Calculated properties

Within r²SCAN, Ca3SnSe4 (#47) is found to have a hole conductivity effective mass (directional harmonic mean) of 0.262 m_0. Within GGA-PBE, Ba2ZrTiO6 (P4/mmm) is found to have a unit-cell parameter a of 5.830 Å, a lattice constant c of 4.160 Å, a calculated density of 5.986 g/cm3, an average nearest-neighbor distance of 2.206 Å and a min. NN distance for Ti of 1.998 Å. Within DFT-LDA, AuCu3As2 (#115) is found to have a ΔH_f of 0.10 eV/atom. Within r²SCAN, NaBiTi2O6 (sodium bismuth titanate) (#123) (remark: doubtful) is found to have a hole conductivity effective mass (directional harmonic mean) of 1.455 m_0. An isolated sheet of GaTe (gallium telluride) was studied in HSE, where its electron affinity (EA) equals 3.47 eV. Ni2SiO4 (Fd-3m) (no spin) was studied in GGA-PBE, where its V/N equals 9.5 A^3/atom. In the lab, Ni2SiO4 (Fd-3m) shows a volume of 9.30 Å³/atom (296 K, diffraction). Within SevenNet-0 (machine-learned potential), GdPtBi (P42/mmc) is found to have a lowest ω_opt(Γ) (< 0 if imaginary) of 49.88 cm^-1. La2Ag3Cu3Al4 (#38) was studied in PET-OMAD-S (machine-learned potential) (remark: without LO-TO splitting), where its highest phonon wavenumber at q = 0 (without LO–TO splitting) equals 366 cm^-1. chalcopyrite zinc tin arsenide was studied in PET-OMat-S (machine-learned potential), where its stiffness matrix element C44 equals 37.01 GPa, its ν_VRH equals 0.270, its polycrystalline P-wave velocity equals 4.080 km s⁻¹, its isotropic aggregate V_S equals 2.290 km s⁻¹ and its Debye temperature Θ_D from the average sound velocity equals 255.1 K. In the lab, it shows a transverse speed of sound of 2.49 km/s and a Debye temperature of 271 K (from data near 4 K, thermal conductivity). CoCu (P3m1) (-1.5% biaxial strain in the (0001) plane) was studied in GGA-PBE, where its V/N equals 11.2 A^3/atom. SrFeCO2 (#123) was studied in GGA-PBEsol, where its electronic DOS in a window of about ±0.2 eV centered on the Fermi energy equals 0.360 states/eV per atom, its electron spin polarization in an energy window around E_F equals -1.71 % and its largest on-site spin moment equals 2.013 Bohr magnetons. In2O3 (indium oxide) (#166) was studied in r²SCAN, where its calculated minimum direct band gap equals 1.178 eV. When In2O3 (Ia-3) is measured, the band gap is 2.6 eV. Within optB88-vdW, GeSi7 (#215) is found to have a calculated minimum direct band gap of 0.587 eV. Within GGA-PBE, CrVO4 (I41md) is found to have a V/N of 9.9 A^3/atom. When CrVO4 (Cmcm) is measured, the volume is 11.38 Å³/atom (diffraction). Sn4S5Se3 (#160) (-2.25% [1-100] uniaxial strain) was studied in DFT-LDA (remark: doubtful: the gap is so narrow that the bands may be inverted), where its conduction-band effective mass equals 0.32 m_0. HfMn6Sn6 (P6/mmm) (no spin) was studied in DFT-LDA (remark: doubtful: it includes the strain energy of another functional's geometry), where its energy relative to the FM-initialized state equals 234.3 meV per Mn atom.